Simulation summary

We ran DFT-LDA on LiAgGeN2 (No. 115) (remark: without LO-TO splitting) and found that its highest-frequency Γ mode without LO–TO splitting is 713 cm⁻¹.
We ran DFT (PBEsol) on USb2O6 (No. 164) and found that its formation energy per atom is -1.98 eV/atom.
We ran SCAN+rVV10 on Fe6InSb (No. 123) and found that its density of electronic states g(E) within roughly 0.2 eV on either side of the Fermi level is 0.434 states/eV per atom, its spin polarization around the Fermi energy is -19.94 % and its largest single-site spin moment (m_max) is 2.781 μ_B.
We ran DFT-LDA on AuS2Cl (No. 20) and found that its average volume per atom is 23.0 Å3/atom.
We ran r2SCAN meta-GGA on Ca2Pd6Ga (No. 12) ([100] axis strained uniaxially by -2%) and found that its d_max from Pd to its first coordination shell is 3.184 angstrom and its mean transverse normal strain is 0.692 %.
When Ag4WO5 (I4/m) (-1% biaxial strain in the (001) plane) is calculated with GAM, the calculated lowest direct bandgap is 0.465 eV.
We ran rVV10 on In3S4 (C2/m) and found that its average volume per atom is 24.2 Å3/atom. When In3S4 (Fd-3m) is measured, the volume is 22.02 Å³/atom (diffraction).
When Sr5Ag (P4/mmm) (+2% biaxial strain in the (100) plane) is calculated with TM, the density of electronic states g(E) within roughly 0.2 eV on either side of the Fermi level is 1.231 states/eV per atom.
When ZrCo5Al2 (No. 166) (using the VCo5Al2 cell parameters) is calculated with r2SCAN+rVV10 (remark: doubtful), the density of electronic states g(E) within roughly 0.2 eV on either side of the Fermi level is 0.485 states/eV per atom, the spin polarization around the Fermi energy is -23.89 % and the largest single-site spin moment (m_max) is 2.128 μ_B.
We ran DFT (PBEsol) on Au5Ni2 (I4/mmm) (at 2 GPa) and found that its lattice parameter along the a axis is 2.864 angstrom, its lattice parameter c is 25.50 angstrom, its volumetric mass density is 17.50 g/cm3, its mean NN distance is 2.653 angstrom and its average nearest-neighbor distance at the 12-coordinate Au site is 2.841 angstrom.
We ran rSCAN on Nb2NiAl3 (No. 194) ((10-10) biaxial strain, ε = +2.4%) and found that its density of electronic states g(E) within roughly 0.4 eV on either side of the Fermi level is 0.492 states/eV per atom.
We ran rMS-RPBEl on In2BiSe (R-3m) (on the lattice of In2BiTe) and found that its density of electronic states g(E) within roughly 0.2 eV on either side of the Fermi level is 0.439 states/eV per atom and its average band velocity magnitude at EF is 8.334 10⁵ m/s.